## AlPO4 (I-4), +2.4% uniaxial strain along [110], other dimensions held
AM05 results
remark: without LO-TO splitting
top zone-centre optical mode: 1060 1/cm

## CaHfSb2S2 (P4mm)
PET-MAD-S 1.6 (machine-learned potential) results
remark: without LO-TO splitting
top zone-centre optical mode: 290 1/cm

## Pb2Hg3S5 (I-4m2)
PET-MAD-S 1.6 (machine-learned potential) results
remark: without LO-TO splitting
top zone-centre optical mode: 250 1/cm

## PbSnHf2O6 (P4/mmm)
MACE-MPA-0 (machine-learned potential) results
remark: without LO-TO splitting
top zone-centre optical mode: 747 1/cm

## Fe3Si (Fm-3m)
GGA-PBEsol results
remark: without LO-TO splitting
top zone-centre optical mode: 352 1/cm

## Sr2LaRuO6 (R-3)
MACE-MPA-0 (machine-learned potential) results
remark: not the ground state; without LO-TO splitting
top zone-centre optical mode: 691 1/cm

## Ca4PSbO (I4mm)
MACE-MPA-0 (machine-learned potential) results
remark: without LO-TO splitting
top zone-centre optical mode: 375 1/cm

## BaMgTe4 (P21/c)
GGA-PBE results
remark: without LO-TO splitting
top zone-centre optical mode: 207 1/cm

## ordered Cd0.5Hg0.5S0.5Te0.5 (P3m1), +2% (0001) biaxial strain, out-of-plane dimension fixed
GGA-PBEsol results
remark: without LO-TO splitting
top zone-centre optical mode: 245 1/cm

## AlSn (P63/mmc)
WC results
remark: without LO-TO splitting
top zone-centre optical mode: 333 1/cm

## 2H-tungsten(IV) selenide, -2.4% strain applied along the [0001] axis
GFN1-xTB (tight binding) results
remark: without LO-TO splitting
top zone-centre optical mode: 312 1/cm
experimental value: unstrained WSe2 (P63/mmc): highest zone-centre phonon 310 cm⁻¹ (resonant Raman scattering)

## Föppl-structure dilithium peroxide
GGA-PBEsol results
remark: without LO-TO splitting
top zone-centre optical mode: 830 1/cm
experimental value: highest zone-centre phonon 790 cm⁻¹ (powder, Raman)

## CoAlO3 (R-3), at 6 GPa
GGA-PBEsol results
remark: without LO-TO splitting
top zone-centre optical mode: 746 1/cm

## copper aluminum dioxide (P4/mmm)
PBE+D3(BJ) results
remark: without LO-TO splitting
top zone-centre optical mode: 828 1/cm
experimental value: CuAlO2 (delafossite, R-3m): highest zone-centre phonon 767 cm⁻¹ (powder, Raman spectroscopy)

## BaMgC2O6 (R-3m)
GGA-PBEsol results
remark: without LO-TO splitting
top zone-centre optical mode: 1456 1/cm

## ordered Sn0.5Si0.5O2 (I41md)
MACE-MPA-0 (machine-learned potential) results
remark: without LO-TO splitting
top zone-centre optical mode: 841 1/cm

## aluminum orthotantalate (Cmmm)
GGA-PBE results
remark: without LO-TO splitting
top zone-centre optical mode: 821 1/cm

## SbSe3 (P4/mmm)
PET-OMat-S (machine-learned potential) results
remark: without LO-TO splitting
top zone-centre optical mode: 108 1/cm

## ordered InGa0.5Al0.5S3 (P-6m2)
GGA-PBEsol results
remark: without LO-TO splitting
top zone-centre optical mode: 443 1/cm

## ZrMoTi2Si4 (Pmmm)
PET-OMat-S (machine-learned potential) results
remark: without LO-TO splitting
top zone-centre optical mode: 404 1/cm

## YSc4N5 (Immm)
PET-OMat-S (machine-learned potential) results
remark: without LO-TO splitting
top zone-centre optical mode: 623 1/cm

## ordered In0.5Ga0.5N (P3m1), -1.2% strain applied along the [0001] axis
PET-OMAD-S+D3(BJ) (machine-learned potential) results
remark: without LO-TO splitting
top zone-centre optical mode: 665 1/cm

## CuAu-ordered Ga2AsSb (P-4m2)
DFT-LDA results
remark: without LO-TO splitting
top zone-centre optical mode: 246 1/cm

## molybdenum(IV) selenide, two-dimensional (2D) nanosheet, in-plane strain: -1%, biaxial
GGA-PBEsol results
remark: without LO-TO splitting
top zone-centre optical mode: 358 1/cm